1. diiron silicide (space group P6<sub>3</sub>/mmc, No. 194): GGA-PBEsol density of states within about 0.2 eV of the Fermi energy 0.988 states/eV per atom, degree of spin polarisation around E<sub>F</sub> -39.59 %, maximum site-projected spin moment 2.037 μB
2. PdTaNbS<sub>6</sub>, isolated sheet, uniaxial strain of +6% parallel to the shortest primitive vector: GGA-PBE density of states within about 0.2 eV of the Fermi energy 0.086 states/eV per atom, strain energy per atom 34.30 meV per atom, 2D uniaxial stress σ (positive in tension) 5.399 N/m
3. Fe<sub>3</sub>Ni<sub>5</sub>Zn<sub>2</sub> (space group P4/mmm, No. 123), under +6.75% shear between [100] and [001]: GGA-PBE density of states within about 0.2 eV of the Fermi energy 0.598 states/eV per atom, degree of spin polarisation around E<sub>F</sub> -37.89 %, maximum site-projected spin moment 2.679 μB, strain energy per atom 18.91 meV per atom, tangential stress 7.692 GPa
4. InGaPSb (space group R3m, No. 160): GGA-PBE density of states within about 0.2 eV of the Fermi energy 0.146 states/eV per atom, mean magnitude of the group velocity on the Fermi surface 3.551 10⁵ m/s
5. Pd3Fe (space group R-3m): WC density of states within about 0.2 eV of the Fermi energy 0.968 states/eV per atom, mean magnitude of the group velocity on the Fermi surface 3.696 10⁵ m/s, degree of spin polarisation around E<sub>F</sub> -24.29 %, maximum site-projected spin moment 2.976 μB [measured: Pd3Fe (Cu3Au type, Pm-3m): ordered moment 2.7 μB (for Fe)]
6. WReS2Se2 (space group P-6m2): GGA-PBEsol density of states within about 0.2 eV of the Fermi energy 0.488 states/eV per atom
7. Ni<sub>2</sub>VSb (space group Fm-3m, No. 225), in the Ni<sub>2</sub>MnSb lattice: GGA-PBE density of states within about 0.2 eV of the Fermi energy 1.065 states/eV per atom, mean magnitude of the group velocity on the Fermi surface 2.028 10⁵ m/s, degree of spin polarisation around E<sub>F</sub> 57.68 %, C<sub>11</sub> 137.5 GPa, C<sub>12</sub> 165.7 GPa, C<sub>44</sub> 61.74 GPa
8. WTiS2Se2 (space group P3m1), at 6 GPa: rev-vdW-DF2 density of states within about 0.2 eV of the Fermi energy 0.315 states/eV per atom
9. TiPtSiGe (space group Pmn2<sub>1</sub>, No. 31), +3% axial strain along [100] at fixed cross-section: r²SCAN (remark: doubtful: the average over energy may be far from the value at the Fermi level itself, and can even change the other way) density of states within about 0.2 eV of the Fermi energy 0.359 states/eV per atom
10. VMoS2Te2 (space group P-6m2), on the lattice of WMoS2Te2: PBE+D3(BJ) density of states within about 0.2 eV of the Fermi energy 0.582 states/eV per atom, degree of spin polarisation around E<sub>F</sub> -40.46 %, maximum site-projected spin moment 0.590 μB
11. MoGeSi (space group I4mm, No. 107), +1.5% (001) biaxial strain: r²SCAN (remark: doubtful) density of states within about 0.2 eV of the Fermi energy 0.080 states/eV per atom
12. RuFe5Pt2 (space group Cmmm), +2.25% shear strain between [100] and [010]: r²SCAN density of states within about 0.2 eV of the Fermi energy 0.935 states/eV per atom, degree of spin polarisation around E<sub>F</sub> -46.73 %, maximum site-projected spin moment 3.099 μB
13. VCo<sub>2</sub>Pb (space group Fm-3m, No. 225): LDA density of states within about 0.2 eV of the Fermi energy 1.429 states/eV per atom, mean magnitude of the group velocity on the Fermi surface 1.308 10⁵ m/s, degree of spin polarisation around E<sub>F</sub> 27.18 %, maximum site-projected spin moment 0.896 μB
14. CoNi (space group R-3m, No. 166): GGA-PBEsol density of states within about 0.2 eV of the Fermi energy 1.085 states/eV per atom, mean magnitude of the group velocity on the Fermi surface 3.423 10⁵ m/s, degree of spin polarisation around E<sub>F</sub> -71.43 %, maximum site-projected spin moment 1.618 μB [measured: CoNi (alloy, Fm-3m): ordered moment 1.8 μB (for Co, neutron diffuse scattering)]
15. AuCuIn<sub>2</sub>Sn<sub>6</sub> (space group C2, No. 5): r²SCAN (remark: doubtful) density of states within about 0.2 eV of the Fermi energy 0.370 states/eV per atom
16. Ir<sub>2</sub>Ni<sub>2</sub>SiGe (space group P3m1, No. 156), P = 2.5 GPa: WC density of states within about 0.2 eV of the Fermi energy 0.599 states/eV per atom
17. RbBi (space group P4/mmm, No. 123): GGA-PBEsol density of states within about 0.2 eV of the Fermi energy 0.398 states/eV per atom, mean magnitude of the group velocity on the Fermi surface 9.556 10⁵ m/s, direction-averaged Drude plasma frequency 5.858 eV, intraband plasma frequency ω<sub>p</sub> (E ∥ ab) 7.059 eV, intraband plasma frequency ω<sub>p</sub> (E ∥ c) 1.807 eV, bulk resistivity × MFP, directional mean 17.16 10⁻¹⁶ Ω m²
18. LuCo<sub>3</sub>B<sub>2</sub> (space group P6/mmm, No. 191), in the ScCo<sub>3</sub>B<sub>2</sub> lattice: WC density of states within about 0.2 eV of the Fermi energy 0.538 states/eV per atom, maximum site-projected spin moment 0.000 μB
19. PdRuSi<sub>2</sub> (space group Pmc2<sub>1</sub>, No. 26): r²SCAN (remark: doubtful) density of states within about 0.2 eV of the Fermi energy 0.127 states/eV per atom
20. BaRh<sub>2</sub> (space group Fd-3m, No. 227): GGA-PBEsol density of states within about 0.2 eV of the Fermi energy 1.294 states/eV per atom, Hill-averaged shear modulus G<sub>H</sub> 33.38 GPa, modulus of elasticity (Hill average) 91.27 GPa, C<sub>11</sub> 152.0 GPa, C<sub>12</sub> 96.05 GPa, C<sub>44</sub> 37.54 GPa
21. Ti<sub>3</sub>MoSi<sub>3</sub>Ge (space group Pmm2, No. 25), -2.4% (001) biaxial strain: LDA density of states within about 0.2 eV of the Fermi energy 0.625 states/eV per atom
22. bcc molybdenum: GGA-PBEsol density of states within about 0.2 eV of the Fermi energy 0.622 states/eV per atom, mean magnitude of the group velocity on the Fermi surface 8.047 10⁵ m/s, Hill-averaged shear modulus G<sub>H</sub> 128.8 GPa, modulus of elasticity (Hill average) 335.2 GPa, C<sub>11</sub> 497.8 GPa, C<sub>12</sub> 171.6 GPa [measured: shear modulus 125.6 GPa (bcc, polycrystal, 298 K), Young's modulus 325 GPa (293 K), C11 464.8 GPa (bcc, 298 K), C12 176 GPa (bcc, single crystal, 298 K)]
23. CdAu<sub>2</sub>Sn (space group F-43m, No. 216): LDA density of states within about 0.2 eV of the Fermi energy 0.357 states/eV per atom, mean magnitude of the group velocity on the Fermi surface 11.56 10⁵ m/s
24. germanium telluride (space group P6<sub>3</sub>/mmc, No. 194): WC density of states within about 0.2 eV of the Fermi energy 0.137 states/eV per atom, Hill-averaged shear modulus G<sub>H</sub> 30.96 GPa, modulus of elasticity (Hill average) 78.44 GPa, ΔE (vs. R3m phase) 71.16 meV per atom [measured: GeTe (R3m): shear modulus 23.4 GPa (ultrasonic pulse-echo time of flight); GeTe (rhombohedral, R3m): Young's modulus 58.5 GPa (ceramic, 300 K, derived from ultrasonic sound velocities)]
25. YRe<sub>2</sub>SiC (space group Cmcm, No. 63): GGA-PBE density of states within about 0.2 eV of the Fermi energy 0.426 states/eV per atom
26. MoReP<sub>2</sub> (space group P-3m1, No. 164): GGA-PBE density of states within about 0.2 eV of the Fermi energy 0.482 states/eV per atom, Hill-averaged shear modulus G<sub>H</sub> 126.6 GPa, modulus of elasticity (Hill average) 321.5 GPa, C<sub>11</sub> 320.6 GPa, C<sub>12</sub> 148.6 GPa, C<sub>13</sub> 186.7 GPa
27. HfZrN<sub>2</sub> (space group P-6m2, No. 187), -1.6% (0001) biaxial strain: LDA density of states within about 0.2 eV of the Fermi energy 0.265 states/eV per atom, strain energy per atom 12.28 meV per atom, avg. in-plane stress (+ = tension) -10.51 GPa
28. Si4C3Ge (space group R3m): SCAN density of states within about 0.2 eV of the Fermi energy 0.229 states/eV per atom
29. niobium diselenide (space group R-3m, No. 166): rev-vdW-DF2 density of states within about 0.2 eV of the Fermi energy 0.627 states/eV per atom, mean magnitude of the group velocity on the Fermi surface 4.406 10⁵ m/s
30. LiMg (space group P-6m2, No. 187), +1.5% biaxial (10-10) strain at constant perpendicular cell length: GGA-PBEsol density of states within about 0.2 eV of the Fermi energy 0.485 states/eV per atom, mean magnitude of the group velocity on the Fermi surface 8.266 10⁵ m/s, strain energy per atom 1.545 meV per atom, avg. in-plane stress (+ = tension) 0.784 GPa
31. CoPtCu<sub>2</sub> (space group Cmmm, No. 65), in the CoNiCu<sub>2</sub> lattice: LDA density of states within about 0.2 eV of the Fermi energy 1.033 states/eV per atom, mean magnitude of the group velocity on the Fermi surface 2.991 10⁵ m/s, degree of spin polarisation around E<sub>F</sub> -61.79 %, maximum site-projected spin moment 1.510 μB
32. diiron phosphide (space group Fm-3m, No. 225), in the Ir<sub>2</sub>P lattice: r²SCAN density of states within about 0.2 eV of the Fermi energy 0.927 states/eV per atom, mean magnitude of the group velocity on the Fermi surface 3.732 10⁵ m/s, degree of spin polarisation around E<sub>F</sub> -55.89 %, maximum site-projected spin moment 2.994 μB [measured: unstrained Fe2P (P-62m): ordered moment 2.2 μB (for Fe, the largest, at the site with five P neighbours, by neutron diffraction)]